First-principles data

crystal & space group & case & functional & heat of formation [eV atom⁻¹] & measured \\
\hline
cadmium antimonide (CdSb) & R-3m & - & r2SCAN+D4 & 0.00 & CdSb (Pbca): formation enthalpy = -14.4 kJ/mol (298 K) \\
Al2O2(CO3) & P21 & - & r2SCAN+rVV10 & -2.52 & - \\
copper cobaltite (CuCo2O4) & P-1 & - & r2SCAN+U & -1.02 & - \\
Ni2Ir2S5 & P-1 & - & r2SCAN+rVV10 & -0.49 & - \\
Sr2Mn2Co4Ni4Be3Si3As4 & I4/mmm & - & DFT-r2SCAN & -0.62 & - \\
Pt2IrO6 & P21/c & - & DFT-r2SCAN & -0.72 & - \\
Nd2CoMnO6 & C2/m & - & r2SCAN+U & -2.79 & - \\
La2Mg3N4 & P-3m1 & - & DFT-r2SCAN & -1.11 & - \\
Rb2MgHfO4 & Pnnm & - & DFT-r2SCAN & -2.65 & - \\
WRu3 & Pmm2 & - & DFT-r2SCAN & -0.01 & - \\
MnFe6In4GaO18 & Pnnm & - & r2SCAN+U+rVV10 & -1.81 & - \\
SrMn4Al2Ge4 & I4/mmm & - & DFT-r2SCAN & -0.31 & - \\
Au3Ga4Al2 & Immm & - & DFT-r2SCAN & -0.29 & - \\
CuIr3O8 & Immm & - & DFT-r2SCAN & -0.87 & - \\
Y2Cr3Sn5 & P4/mnc & - & DFT-r2SCAN & -0.26 & - \\
CoFe3O6 & R3 & - & DFT-r2SCAN & -1.56 & - \\
beta-brass (CuZn) & Pm-3m & - & DFT-r2SCAN & -0.11 & formation enthalpy = -0.124 eV/atom \\
Bi5Mn7O18 & P-1 & - & DFT-r2SCAN & -1.69 & - \\
TlPd2TiO5 & P4mm & - & DFT-r2SCAN & -1.29 & - \\
ScIrS3 & P-1 & - & r2SCAN+rVV10 & -1.29 & - \\
Ga3VO6 & R3 & - & r2SCAN+U & -2.23 & - \\
MnPo2 & Pa-3 & - & r2SCAN+rVV10 & -0.20 & - \\
NiRuTaTe2 & Pnma & - & r2SCAN+rVV10 & -0.34 & - \\
Bi2Po2Te & R-3m & - & r2SCAN+rVV10 & -0.21 & - \\
Al3P3N8 & P4332 & - & DFT-HSE06 & -0.74 & - \\
Sr2YCoO5 & Pnma & - & r2SCAN+U & -2.79 & - \\
SrZr2O5 & P2/m & ISPIN = 1 & DFT-r2SCAN & -3.39 & - \\
BiHg4GaS4 & F-43m & - & r2SCAN+rVV10 & -0.07 & - \\
Cd33Br64 & R-3 & - & r2SCAN+rVV10 & -0.94 & - \\
Ni2SnO5 & C2/m & - & r2SCAN+U+rVV10 & -1.10 & - \\
Li2MgIn2VO6 & C2/m & - & r2SCAN+U & -2.18 & - \\
Cs2FeH8 & I-42m & - & DFT-r2SCAN & -0.16 & - \\